Simulation summary

crystal & symmetry & system & method & remark & volume [Å^3/atom] & measured \\
\hline
monoclinic Cr$_2$Lu$_2$C$_3$ & C2/m, No. 12 & -0.8% biaxial strain in the (100) plane & GGA-PBEsol & - & 12.3 & - \\
trigonal MnRaTeO$_6$ & P312, No. 149 & at 6 GPa & r²SCAN & - & 14.4 & - \\
orthorhombic TiMg$_2$O$_4$ & Imma, No. 74 & at 12 GPa & GAM & - & 10.2 & - \\
β-TiAl$_2$O$_5$ & - & +1.2% biaxial strain in the (001) plane & SevenNet-0 (machine-learned potential) & - & 10.6 & - \\
orthorhombic C$_2$H$_2$N$_2$O & Pnma, No. 62 & at 4 GPa & rVV10 & - & 9.1 & - \\
Au3Cu & Pmmn & +0.8% biaxial strain in the (001) plane & GGA-PBEsol & - & 15.8 & unstrained Au3Cu (Pm-3m): volume 15.58 Å³/atom (diffraction) \\
tetragonal MnTlOSe & P4/nmm, No. 129 & - & BEEF-vdW & - & 22.9 & - \\
cubic Bi$_3$Rh$_4$Ti$_4$As & P-43m, No. 215 & - & DFT-LDA & - & 18.6 & - \\
monoclinic NiCo$_2$Ti$_3$ & C2/c, No. 15 & -0.75% uniaxial strain along [001] & r²SCAN & - & 13.2 & - \\
ilmenite-type MgGeO$_3$ & R-3, No. 148 & -0.5% uniaxial strain along [1-100] & r²SCAN & - & 9.7 & unstrained MgGeO3 (R-3): volume 9.67 Å³/atom (diffraction) \\
orthorhombic AlIn$_3$SbP$_2$As & Ima2, No. 46 & +1% biaxial strain in the (001) plane & CHGNet 0.3.0 (machine-learned potential) & - & 27.4 & - \\
trigonal Ag$_2$CaS$_2$ & P-3m1, No. 164 & at 20 GPa & GGA-PBEsol & - & 16.5 & - \\
tetragonal KRbH$_2$I$_4$ & I422, No. 97 & +3% uniaxial strain along [100] & GGA-PBEsol & - & 35.3 & - \\
cubic TaPb$_2$AlO$_6$ & Fm-3m, No. 225 & - & r²SCAN & - & 12.1 & - \\
rhombohedral Ga$_3$Zn$_3$Cd$_2$ & R32, No. 155 & +1% biaxial strain in the (0001) plane & r²SCAN & - & 17.9 & - \\
hexagonal Al$_6$Ga$_2$Rh & P-62m, No. 189 & - & HSE & - & 16.4 & - \\
monoclinic C$_8$H$_4$Cl$_2$N$_2$ & C2/c, No. 15 & at 1 GPa & r2SCAN+D3(BJ) & - & 11.1 & C8H4Cl2N2 (C2/c) at ambient pressure: volume 12.25 Å³/atom (120 K, diffraction) \\
β-Fe$_2$O$_3$ & - & - & DFT-LDA & - & 9.1 & Fe2O3 (R-3c): volume 10.06 Å³/atom (diffraction) \\
trigonal W$_3$NbS$_3$Se$_5$ & P3m1, No. 156 & at 1 GPa & r2SCAN+D3(BJ) & - & 19.4 & - \\
C6H12N2PdS4 & P-1 & at 3 GPa & PET-OMat-S+D3(BJ) (machine-learned potential) & - & 9.5 & - \\
rhombohedral W$_2$ZnLa$_2$Sr$_2$O$_{12}$ & R-3, No. 148 & - & r²SCAN & - & 12.9 & - \\
Pb5SnZnSe7 & R3m & at 1.5 GPa & GGA-PBEsol & - & 25.9 & - \\
Nb5Te2 & I4/mmm & +2% biaxial strain in the (001) plane & r2SCAN+D3(BJ) & - & 21.4 & - \\
trigonal ZrHf$_2$Cu$_6$As$_6$ & P-31m, No. 162 & - & PET-MAD-S 1.6 (machine-learned potential) & - & 16.9 & - \\
orthorhombic VUC$_2$ & Pnma, No. 62 & +1.5% uniaxial strain along [001] & PET-OMat-S (machine-learned potential) & - & 12.0 & - \\
GeC & P-4m2 & - & PET-OMat-S (machine-learned potential) & doubtful: it relaxed to a cell whose proportions differ from the given one's by over 8% & 12.6 & - \\
rhombohedral CuLaO$_3$ & R-3c, No. 167 & +2% uniaxial strain along [11-20] & r²SCAN & - & 11.5 & unstrained CuLaO3 (R-3c): volume 11.54 Å³/atom (diffraction) \\
rhombohedral HfOCl$_2$ & R3m, No. 160 & at 0.5 GPa & rev-vdW-DF2 & - & 18.3 & - \\
tetragonal Pt$_5$ScAs & P4/mmm, No. 123 & - & GGA-PBEsol & - & 15.9 & - \\
AgInSe2 & P3m1 & - & GGA-PBEsol & - & 27.6 & AgInSe2 (I-42d): volume 27.27 Å³/atom (diffraction) \\
tetragonal NiPdCo$_2$Fe$_4$ & P4mm, No. 99 & -1% uniaxial strain along [110] & MACE-MPA-0 (machine-learned potential) & doubtful: it relaxed to a cell whose proportions differ from the given one's by over 8% & 12.3 & - \\
Hf4SnS8Te2 & P3m1 & - & rVV10 & - & 24.6 & - \\